| crystal | symmetry | system | functional | remark | result | experiment |
|---|---|---|---|---|---|---|
| Hf₄ZrSe₁₀ | - | 2D sheet | HSEsol | - | E_vac − E_VBM 6.17 eV | - |
| Be2BVO6 | R3 | - | rev-vdW-DF2 | doubtful: it includes the strain energy of another functional's geometry | formation enthalpy -2.50 eV atom⁻¹ | - |
| SnPbO₂ | Cmc2₁, no. 36 | - | LDA | - | directionally averaged hole effective mass (harmonic mean) 1.480 m_0 | - |
| La₂Pt₃Pd₃ | P4̄m2, no. 115 | +2% biaxial strain in the (100) plane | PET-OMAD-S (machine-learned potential) | doubtful | atomic volume 18.7 A^3/atom | - |
| CaMnSe₃ | I4/m, no. 87 | -0.75% biaxial strain in the (110) plane | PBE | not the ground state | average in-plane stress (tensile positive) -0.918 GPa | - |
| CaSrSn₂Se₆ | Fm3̄m, no. 225 | - | PBEsol | - | atomic volume 28.6 A^3/atom | - |
| SrBaTi₂O₆ | P4/mmm, no. 123 | -2% biaxial strain in the (001) plane | PBEsol | - | out-of-plane strain normal to (001) 1.369 % | - |
| Mn | Im3̄m, no. 229 | - | PBE | not the ground state | atomic volume 11.0 A^3/atom | Mn (I-43m): volume 12.21 Å³/atom (298 K, diffraction) |
| B₃PAsSb | P3m1, no. 156 | - | PBE | - | directionally averaged hole effective mass (harmonic mean) 0.269 m_0; G_VRH 111.7 GPa; Hill-averaged Young's modulus 258.1 GPa; elastic stiffness constant C11 279.5 GPa; elastic stiffness constant C12 49.71 GPa | - |
| NaAgGeO₃ | Pmm2, no. 25 | - | PBE | doubtful | directionally averaged hole effective mass (harmonic mean) 1.206 m_0 | - |
| Li₇TaO₆ | R3, no. 146 | +1.5% uniaxial strain along [0001] | HSE06@PBE | - | theoretical smallest direct gap 6.748 eV | - |
| AgCuO₄ | Imma, no. 74 | - | PBE | - | theoretical band gap 0.00 eV | - |
| MgCu₆Zn | P4/mmm, no. 123 | +1.6% biaxial strain in the (110) plane | r2SCAN | - | atomic volume 12.7 A^3/atom | - |
| Sc₃InN₄ | I4/mmm, no. 139 | - | MACE-MPA-0 (machine-learned potential) | - | lowest ω_opt(Γ) (< 0 if imaginary) 165.7 1/cm | - |
| antiperovskite Sc₃InN | - | - | PBEsol | - | mean density of states in a window of roughly ±0.2 eV centred on E_F 0.460 states/eV per atom | - |
| hcp Au | - | - | PBE+D3(BJ) | without LO-TO splitting | highest phonon wavenumber at q = 0 (without LO–TO splitting) 156 1/cm | - |
| HfZr₃C₄ | Pm3̄m, no. 221 | +2% uniaxial strain along [111] | PBEsol | - | mean density of states in a window of roughly ±0.2 eV centred on E_F 0.134 states/eV per atom; elastic strain energy 5.874 meV atom⁻¹; tension-positive uniaxial stress 7.926 GPa | - |
| LaLuAl2O6 | R32 | +2.4% biaxial strain in the (0001) plane, other dimensions held | MACE-MPA-0 (machine-learned potential) | - | elastic strain energy 18.35 meV atom⁻¹; average in-plane stress (tensile positive) 10.98 GPa | - |
| KMgBiH₆ | P3m1, no. 156 | - | r2SCAN | - | formation enthalpy 0.09 eV atom⁻¹ | - |
| Cs₂IBr | P4/mmm, no. 123 | - | GW (G0W0 from PBEsol) | - | theoretical band gap 5.68 eV | - |
| SnGe₇Si₂ | R3m, no. 160 | - | PET-OMat-S (machine-learned potential) | - | lowest ω_opt(Γ) (< 0 if imaginary) 37.21 1/cm | - |
| Ga₃AlO₆ | Cm, no. 8 | -0.8% uniaxial strain along [010] | PBEsol+D3 | - | directionally averaged hole effective mass (harmonic mean) 3.323 m_0 | - |
| Li₂CaGeO₄ | I4̄2m, no. 121 | -1% biaxial strain in the (001) plane | PBEsol | - | elastic strain energy 1.229 meV atom⁻¹; average in-plane stress (tensile positive) -1.680 GPa | - |
| HfO2 | P42/nmc | +2% biaxial strain in the (001) plane | SevenNet-0 (machine-learned potential) | - | elastic strain energy 15.44 meV atom⁻¹; average in-plane stress (tensile positive) 10.80 GPa | - |
| Ru2Cu3 | R-3m | - | SevenNet-l3i5 (machine-learned potential) | - | lowest ω_opt(Γ) (< 0 if imaginary) 43.94 1/cm | - |
| SnGe₂SiO₈ | Immm, no. 71 | +1.5% uniaxial strain along [001] | SevenNet-0 (machine-learned potential) | - | atomic volume 10.2 A^3/atom | - |
| rutile-type IrO₂ | - | -2.25% biaxial strain in the (001) plane, other dimensions held | LDA | - | mean density of states in a window of roughly ±0.2 eV centred on E_F 0.411 states/eV per atom; elastic strain energy 23.13 meV atom⁻¹; average in-plane stress (tensile positive) -17.11 GPa | - |
| SnSiGe₂ | P3m1, no. 156 | +3% biaxial strain in the (0001) plane, other dimensions held | LDA | - | DOS at the Fermi level 0.069 states/eV per atom; elastic strain energy 20.73 meV atom⁻¹; average in-plane stress (tensile positive) 4.327 GPa | - |
| Mg2CdIn2SiO8 | Cm | +0.8% biaxial strain in the (001) plane | r2SCAN | doubtful | directionally averaged hole effective mass (harmonic mean) 2.386 m_0 | - |
| Ge₃Si₅ | Cm, no. 8 | +0.75% uniaxial strain along [100] | Tersoff (force field) | - | lowest ω_opt(Γ) (< 0 if imaginary) 136.1 1/cm | - |
| MnGa₂PbO₆ | P6̄m2, no. 187 | - | PET-OMat-S (machine-learned potential) | without LO-TO splitting | highest phonon wavenumber at q = 0 (without LO–TO splitting) 696 1/cm | - |
| ThRu₂Pb₂ | I4/mmm, no. 139 | - | PET-OMat-S (machine-learned potential) | - | atomic volume 23.2 A^3/atom | - |